crystal  symmetry  case  theory  bulk modulus B0 [GPa]  measured
GaInPSb  R3m, no. 160  external pressure of 3 GPa  GGA-PBEsol  72  -
MgOsYSc  F-43m, no. 216  -  PET-MAD-S 1.6 (machine-learned potential)  88  -
PbSnRb2I6  P4/mmm, no. 123  -  GGA-PBEsol  18  -
CrHf2Ti3N6  P-6, no. 174  -  MACE-MPA-0 (machine-learned potential)  212  -
Re2S3Se  P3m1, no. 156  -  DFT-LDA  57  -
Re3WB8  Imm2, no. 44  -  PET-OMAD-S (machine-learned potential)  317  -
sodium thioarsenate  I-43m, no. 217  lattice fixed to that of Na3PS4  DFT-LDA  36  -
NiPdPtFe  R3m, no. 160  -  PET-OMat-S (machine-learned potential)  184  -
Al5P2As3  R3m, no. 160  -  MACE-MPA-0+D3(BJ) (machine-learned potential)  93  -
In6PAs2Sb3  Pm, no. 6  -  PET-MAD-S 1.6 (machine-learned potential)  50  -
InGa2P2As  Imm2, no. 44  -  GFN1-xTB (tight binding)  68  -
SnSi11  Cm, no. 8  -  GFN1-xTB (tight binding)  69  -
cubic potassium germanium iodide  -  -  PET-MAD-S 1.6 (machine-learned potential)  19  -
Al2GaPAs2  I-4m2, no. 119  -  GFN1-xTB (tight binding)  65  -
Au  Fm-3m  -  GGA-PBE  141  bulk modulus = 172 GPa
Co6FeMn  Fm-3m, no. 225  -  PET-OMat-S (machine-learned potential)  106  -
GaPbLi3Te4  P-43m, no. 215  -  PET-OMAD-S (machine-learned potential)  31  -
PtAl  R-3m  -  MEAM (force field)  213  -
bismuth oxide  Fd-3m, no. 227  -  rev-vdW-DF2  39  Bi2O3 (alpha, monoclinic, P21/c): bulk modulus = 85.4 GPa (powder, 300 K, high-pressure synchrotron XRD)
fcc palladium  -  -  GGA-PBE  168  bulk modulus = 180.8 GPa (fcc)
ZnPtLa2Ge2  P-6m2, no. 187  -  PET-OMAD-S (machine-learned potential)  81  -
Ag3SCl  R3, no. 146  -  PET-MAD-S 1.6 (machine-learned potential)  41  -
In3Ga4AlAs8  Pm  -  PET-OMat-S (machine-learned potential)  55  -
AlYN2  P3m1, no. 156  -  PET-OMat-S (machine-learned potential)  131  -